Calculated properties

r2SCAN predicts that wurtzite aluminium nitride has a field gradient Vzz (Al) of 0.48 ×10²¹ V/m², a field gradient's asymmetry (Al) of 0.00, a quadrupole coupling size (Al) of 1.71 MHz, a highest NQR line (Al) of 0.512 MHz and a field gradient Vzz (N) of 0.00 ×10²¹ V/m². As measured, it has a quadrupole coupling of 1.914 MHz (for Al, for ²⁷Al, by nuclear magnetic resonance, on a single crystal).
r²SCAN+rVV10 gives C26H16N2S2 (P-1) a field gradient Vzz (N) of -9.42 ×10²¹ V/m², a field gradient's asymmetry (N) of 0.29, a quadrupole coupling size (N) of 4.66 MHz, a highest NQR line (N) of 3.82 MHz, a field gradient Vzz (S) of 17.0 ×10²¹ V/m² and a field gradient's asymmetry (S) of 0.70.
r²SCAN+rVV10 gives Bi3Te2Se2 (C2/m) a field gradient Vzz (Te) of -5.47 ×10²¹ V/m², a field gradient's asymmetry (Te) of 0.54, a field gradient Vzz (Se) of -4.81 ×10²¹ V/m² and a field gradient's asymmetry (Se) of 0.35.
r²SCAN+rVV10 predicts that C12H7Cl4NO2S (P-1) has a field gradient Vzz (N) of -9.95 ×10²¹ V/m², a field gradient's asymmetry (N) of 0.41, a quadrupole coupling size (N) of 4.92 MHz, a highest NQR line (N) of 4.19 MHz, a field gradient Vzz (S) of 4.78 ×10²¹ V/m² and a field gradient's asymmetry (S) of 0.14.